With PET-MAD-S 1.6 (machine-learned potential), we obtain for TaNb<sub>5</sub>N<sub>6</sub> [No. 12] ((001) in-plane biaxial strain of -1%) an average volume per atom of 10.7 Å^3/atom.

Calculations on Si<sub>2</sub>CGe [No. 115] ((001) in-plane biaxial strain of +2%) with DFT (PBE) yield an average volume per atom of 15.8 Å^3/atom.

Experimentally, PbTe (Fm-3m) at ambient pressure has a volume of 33.36 Å³/atom (120 K, diffraction). Calculations on rock-salt lead telluride [No. 225] (P = 3 GPa) with DFT (PBEsol) yield an average volume per atom of 31.6 Å^3/atom.

Calculations on Sn<sub>2</sub>TiS<sub>3</sub>Se<sub>3</sub> [No. 156] with DFT (LDA) yield an average volume per atom of 21.9 Å^3/atom.

In the lab, In (I4/mmm) shows a volume of 25.49 Å³/atom (diffraction). With DFT (PBEsol), we obtain for indium (In) [No. 225] an average volume per atom of 25.6 Å^3/atom.

As measured, CsCl (Fm-3m) at ambient pressure has a volume of 43.24 Å³/atom (diffraction). Calculations on rock-salt cesium chloride [No. 225] (P = 3 GPa) with PET-OMAD-S (machine-learned potential) yield an average volume per atom of 35.4 Å^3/atom.

With RPBE, we obtain for Heusler ZnCo<sub>2</sub>Ge an average volume per atom of 12.2 Å^3/atom.

With PET-OMat-S (machine-learned potential), we obtain for TiSnS<sub>4</sub> [No. 7] (remark: doubtful: it relaxed to a cell whose proportions differ from the given one's by over 8%) an average volume per atom of 21.4 Å^3/atom.

Calculations on SnHgZnTe<sub>3</sub> [No. 8] with DFT (PBEsol) yield an average volume per atom of 33.3 Å^3/atom.

With SevenNet-0 (machine-learned potential), we obtain for Sr<sub>2</sub>HfTiO<sub>6</sub> [No. 99] an average volume per atom of 13.3 Å^3/atom.

Calculations on LaYSc<sub>2</sub>O<sub>6</sub> [No. 123] with DFT (PBE) yield an average volume per atom of 13.2 Å^3/atom.

With DFT (PBEsol), we obtain for Bi<sub>2</sub>AuCuS<sub>4</sub> [No. 6] ((001) in-plane biaxial strain of -1.5%) an average volume per atom of 22.0 Å^3/atom.

With DFT (r2SCAN), we obtain for Ru<sub>4</sub>CSi<sub>3</sub> [No. 146] an average volume per atom of 12.6 Å^3/atom.

With DFT (LDA), we obtain for OsCoSb<sub>4</sub> [No. 10] ((001) in-plane biaxial strain of -1%) an average volume per atom of 19.8 Å^3/atom.

Experiment gives Si (Fd-3m) a volume of 20.02 Å³/atom (298 K, diffraction). Calculations on diamond cubic Si [Fd-3m] with rev-vdW-DF2 yield an average volume per atom of 20.3 Å^3/atom.

With MS2, we obtain for ScGa<sub>2</sub>Al<sub>2</sub>N<sub>5</sub> [No. 160] an average volume per atom of 11.5 Å^3/atom.

Calculations on LaNi2Ge2 [I4/mmm] with DFT (r2SCAN) yield an average volume per atom of 17.3 Å^3/atom.

When ZnS (P63mc) is measured, the volume is 19.81 Å³/atom (diffraction). Calculations on wurtzite zinc sulphide (hexagonal wurtzite as starting point) with DFT (PBE) yield an average volume per atom of 20.2 Å^3/atom.

With PET-OMat-S (machine-learned potential), we obtain for La<sub>2</sub>YAlO<sub>6</sub> [No. 123] (P = 5 GPa) an average volume per atom of 13.2 Å^3/atom.

With WC, we obtain for TlGaO<sub>2</sub> [No. 227] (P = 5 GPa) an average volume per atom of 18.1 Å^3/atom.

Calculations on NbW<sub>2</sub>Mo<sub>3</sub>S<sub>6</sub>Se<sub>6</sub> [No. 189] (+1.5% uniaxial deformation along [0001]) with rev-vdW-DF2 yield an average volume per atom of 19.5 Å^3/atom.

In experiments on unstrained ZrMo2 (Fd-3m), the volume is 18.15 Å³/atom (diffraction). With EAM (force field), we obtain for C15 ZrMo2 [Fd-3m] (-0.8% biaxial strain in the (001) plane) an average volume per atom of 17.9 Å^3/atom.

With PBE+D3(BJ), we obtain for MoWS4 [P-6m2] (+0.5% biaxial strain in the (0001) plane) an average volume per atom of 17.5 Å^3/atom.

Calculations on D023 hafnium trialuminide ((110) in-plane biaxial strain of +1%) with PET-OMat-S (machine-learned potential) yield an average volume per atom of 17.4 Å^3/atom.

Calculations on ordered Ga<sub>0.5</sub>Al<sub>0.5</sub>N [No. 156] ((0001) in-plane biaxial strain of -2%) with PET-OMat-S (machine-learned potential) yield an average volume per atom of 10.8 Å^3/atom.

With DFT (PBEsol), we obtain for Pb3S2Se [I4/mmm] an average volume per atom of 26.5 Å^3/atom.

Calculations on Ga<sub>2</sub>Ru [No. 123] with DFT (PBEsol) yield an average volume per atom of 16.6 Å^3/atom.

With rev-vdW-DF2, we obtain for CrCoCl<sub>6</sub> [No. 146] an average volume per atom of 20.8 Å^3/atom.

With DFT (PBEsol), we obtain for AlWCP [No. 156] an average volume per atom of 15.0 Å^3/atom.

Calculations on GaAl2Sb3 [P3m1] with DFT (PBEsol) yield an average volume per atom of 29.1 Å^3/atom.

In experiments on HfO2 (P21/c), the volume is 11.53 Å³/atom (diffraction). Calculations on HfO2 [Pnma] with DFT (PBE) yield an average volume per atom of 20.9 Å^3/atom.

With DFT (PBEsol), we obtain for WMoGe<sub>2</sub>Si<sub>2</sub> [No. 8] ((001) in-plane biaxial strain of +2%) an average volume per atom of 14.6 Å^3/atom.